First-principles data

| Compound | Symmetry | Case | Functional | Result | measured |
|---|---|---|---|---|---|
| W2Si3O12 | P1, No. 1 | - | r2SCAN | highest vibration at Γ, without the longitudinal shift 1263 cm⁻¹; share of the strongest infrared line between 770 and 1250 cm⁻¹ in the strength of all 7 %; strength of the strongest infrared line between 770 and 1250 cm⁻¹ 1857 km/mol per formula unit; strength per volume of all the infrared lines between 770 and 1250 cm⁻¹ 43.07 km/mol per Å³ | - |
| zinc molybdenum oxide | I-4, No. 82 | - | r2SCAN | highest vibration at Γ, without the longitudinal shift 1007 cm⁻¹; strongest Raman line between 700 and 1400 cm⁻¹ 1007 cm⁻¹; scattering efficiency of the strongest Raman line between 700 and 1400 cm⁻¹ 210.8 10⁻⁹ per cm and steradian; share of the strongest Raman line between 700 and 1400 cm⁻¹ in the spectrum's area 54 %; scattering efficiency of all the Raman lines between 700 and 1400 cm⁻¹, longitudinal ones aside 288.9 10⁻⁹ per cm and steradian | ZnMoO4 (P2/c): highest zone-centre phonon = 878 cm⁻¹ (powder, FT-Raman) |
| CoMnO2 | I-42d, No. 122 | - | r²SCAN+U | highest vibration at Γ, without the longitudinal shift 530 cm⁻¹; share of the strongest infrared line in the strength of all 60 %; strength of the strongest infrared line 1219 km/mol per formula unit; strength per volume of all the infrared lines 40.77 km/mol per Å³; frequency of the strongest infrared line 416 cm⁻¹ | - |
| MoO3 | P63/m | - | r2SCAN | highest vibration at Γ, without the longitudinal shift 1046 cm⁻¹; scattering efficiency of the strongest Raman line between 120 and 400 cm⁻¹ 242.3 10⁻⁹ per cm and steradian; share of the strongest Raman line between 120 and 400 cm⁻¹ in the spectrum's area 9 %; scattering efficiency of all the Raman lines between 120 and 400 cm⁻¹, longitudinal ones aside 967.2 10⁻⁹ per cm and steradian | MoO3 (orthorhombic alpha, Pnma): highest zone-centre phonon = 996 cm⁻¹ (300 K, micro-Raman) |
| LaSmTa2O8 | C2, No. 5 | - | r2SCAN | highest vibration at Γ, without the longitudinal shift 811 cm⁻¹; scattering efficiency of the strongest Raman line between 120 and 400 cm⁻¹ 170.1 10⁻⁹ per cm and steradian; share of the strongest Raman line between 120 and 400 cm⁻¹ in the spectrum's area 19 %; scattering efficiency of all the Raman lines between 120 and 400 cm⁻¹, longitudinal ones aside 429.9 10⁻⁹ per cm and steradian | - |
| hexagonal perovskite Ba5Nb4O15 | - | - | r2SCAN | highest vibration at Γ, without the longitudinal shift 849 cm⁻¹; strongest Raman line between 120 and 400 cm⁻¹ 303 cm⁻¹; scattering efficiency of the strongest Raman line between 120 and 400 cm⁻¹ 245.1 10⁻⁹ per cm and steradian; share of the strongest Raman line between 120 and 400 cm⁻¹ in the spectrum's area 17 %; scattering efficiency of all the Raman lines between 120 and 400 cm⁻¹, longitudinal ones aside 384.4 10⁻⁹ per cm and steradian | - |
| Zn3Mn5O8 | R-3m, No. 166 | - | r²SCAN+U | highest vibration at Γ, without the longitudinal shift 531 cm⁻¹; share of the strongest infrared line in the strength of all 58 %; strength of the strongest infrared line 6285 km/mol per formula unit; strength per volume of all the infrared lines 64.80 km/mol per Å³; frequency of the strongest infrared line 247 cm⁻¹ | - |
| ScCo2B2 | Imm2, No. 44 | - | r2SCAN | highest vibration at Γ, without the longitudinal shift 907 cm⁻¹; lowest optical vibration 187 cm⁻¹; root-mean-square frequency of the vibrations 404 cm⁻¹ | - |
| BaCo(SO4)2 | R-3, No. 148 | - | PBEsol+U | highest vibration at Γ, without the longitudinal shift 1137 cm⁻¹; frequency of the strongest infrared line 1073 cm⁻¹; share of the strongest infrared line in the strength of all 51 %; strength of the strongest infrared line 3767 km/mol per formula unit; strength per volume of all the infrared lines 48.12 km/mol per Å³ | - |
| CuCoO2 delafossite | - | - | r²SCAN+U | highest vibration at Γ, without the longitudinal shift 738 cm⁻¹; share of the strongest infrared line in the strength of all 80 %; strength of the strongest infrared line 1128 km/mol per formula unit; strength per volume of all the infrared lines 35.79 km/mol per Å³; frequency of the strongest infrared line 618 cm⁻¹ | - |
| LiGd3W3SiO16 | P-4, No. 81 | window: 650 1000 | r2SCAN | highest vibration at Γ, without the longitudinal shift 943 cm⁻¹ | - |
| Ca2Hg9Zn8 | R-3m, No. 166 | - | r2SCAN | highest vibration at Γ, without the longitudinal shift 198 cm⁻¹; lowest optical vibration -5 cm⁻¹ | - |
| Y2GaPb5 | P4/mmm, No. 123 | - | r2SCAN | highest vibration at Γ, without the longitudinal shift 141 cm⁻¹; lowest optical vibration 44 cm⁻¹; frequency of Y in step with its own copies 100 cm⁻¹ | - |
| Ti3N5 | P4/mmm, No. 123 | - | r2SCAN | highest vibration at Γ, without the longitudinal shift 2090 cm⁻¹; lowest optical vibration 160 cm⁻¹; root-mean-square frequency of the vibrations 565 cm⁻¹ | - |
| ThNpO4 | P4/mmm, No. 123 | - | r²SCAN+U | highest vibration at Γ, without the longitudinal shift 601 cm⁻¹; share of the strongest infrared line in the strength of all 66 %; strength of the strongest infrared line 3983 km/mol per formula unit; strength per volume of all the infrared lines 71.33 km/mol per Å³; frequency of the strongest infrared line 286 cm⁻¹ | - |
| DyPaNi2B8 | I4/mmm, No. 139 | - | r2SCAN | highest vibration at Γ, without the longitudinal shift 1154 cm⁻¹; lowest optical vibration 113 cm⁻¹; root-mean-square frequency of the vibrations 551 cm⁻¹ | - |